Simulation summary

compound; symmetry; system; method; remark; net magnetic moment [μB/atom]; experiment
Co2PdNi3; P2/m, monoclinic; -; BLYP+SOC; -; 0.9; -
FeCuP2O6; R3; -; HLE17; -; 0.5; -
Co3AgAu3; I4mm, tetragonal; -; PBEsol; -; 0.7; -
USnS; P4/nmm, tetragonal; -; HSE06; doubtful: the cells may be in different spin or electronic states, so their differences needn't come from the stated change; 1.0; -
Fe2InSi; P4/mmm; on the lattice of Fe2AlSi; PBEsol; -; 0.1; -
W5Mn3; P4/mmm, tetragonal; -; vdW-DF-C09; -; 0.3; -
MnRu2PdCo2; P4mm, tetragonal; -; rVV10; not the ground state; 0.9; -
Mn3Co3Al5Ge; Cmm2; -; r2SCAN; -; 0.6; -
Ni2Fe; P2/m; +5.4% shear strain between [010] and [001]; r2SCAN; -; 1.4; unstrained Ni2Fe (alloy, Fm-3m): saturation moment per atom = 1.444 μB (2 K, SQUID)
MgCo2Cd; P4/mmm, tetragonal; -; mBEEF; not the ground state; 0.8; -
Ba2CoOsO6; I4/mmm; -; LDA; not the ground state; 0.4; -
CuWO3F2; P21/m, monoclinic; -; CAM-B3LYP; -; 0.1; -
iron digermanide; I4/mcm, tetragonal; uniaxial [001] strain of -1.5%; PBEsol; -; 0.4; -
GdCdAsO; P4/nmm, tetragonal; constrained to the GdZnAsO lattice; v2-sregTM; -; 1.8; -
ScCoC; P42/mmc, tetragonal; ferromagnetic (100) planes stacked antiferromagnetically; r2SCAN; doubtful; 0.0; -
MgVF5; C2/c; on the lattice of MgInF5; PBEsol; -; 0.3; -
Sr2YFeO6; Fm-3m, cubic; -; r2SCAN+SOC; -; 0.3; -
Cs3ErV2O8; P-3m1; -; r2SCAN; -; 0.2; -
SrNiMnGe2; I-4m2; -1.5% biaxial strain in the (110) plane, other dimensions held; PBEsol; -; 0.5; -
MgRhCo2C; P4/mmm; -; mBEEF; -; 0.2; -
Ti2Co3Al; P4/mmm, tetragonal; -; TM; -; 0.4; -
V2Pt3S6Se4; P3m1, trigonal; constrained to the Nb2Pt3S6Se4 lattice; rev-vdW-DF2; -; 0.1; -
Cu3Pt2Ni; P3m1, trigonal; -; PBEsol; -; 0.1; -
Fe2MnPd; Fm-3m, cubic; P = 20 GPa; PBEsol+SOC; -; 1.7; -